{"formula": "In₂GaAl₂N₅", "sg": "No. 119", "xc": "mBJ", "harmonic mean of the directional hole effective masses [m_0]": 0.631}
{"formula": "YPo", "sg": "No. 194", "xc": "N12", "mean density of states in a window of roughly ±0.2 eV centred on E_F [states/eV per atom]": 0.754, "polycrystalline shear modulus in the Voigt-Reuss-Hill approximation [GPa]": 24.47, "Young's modulus E in the Hill approximation [GPa]": 63.87, "elastic modulus C11 [GPa]": 77.34, "elastic modulus C12 [GPa]": 38.00, "elastic modulus C13 [GPa]": 44.09}
{"formula": "TaNb5C3Te6", "sg": "Cm", "case": "on the lattice of TaNb5C3Se6", "xc": "HSE06+D3(BJ)", "theoretical bandgap energy [eV]": 0.00}
{"formula": "β-BaHfP₂O₈", "xc": "DFT (PBEsol)", "formation energy from the elements [eV/atom]": -2.98}
{"formula": "NaCl-type AgCl", "xc": "SevenNet-0 (machine-learned potential)", "volume per atom [A^3/atom]": 22.2, "measured": "volume = 21.33 Å³/atom (diffraction)"}
{"formula": "HfTaAl", "sg": "No. 194", "case": "on the lattice of HfZrAl", "xc": "MACE-MPA-0 (machine-learned potential)", "bulk modulus K [GPa]": 81}
{"formula": "ZrSi₆C₃Ge₄", "sg": "No. 44", "xc": "r2SCAN meta-GGA", "mean density of states in a window of roughly ±0.4 eV centred on E_F [states/eV per atom]": 0.245}
{"formula": "LaMn₂SiN", "sg": "No. 63", "xc": "PBEsol+DMFT", "max. long-lived d moment (PM state) [μ_B]": 3.545, "maximum equal-time d-shell moment [μ_B]": 3.756}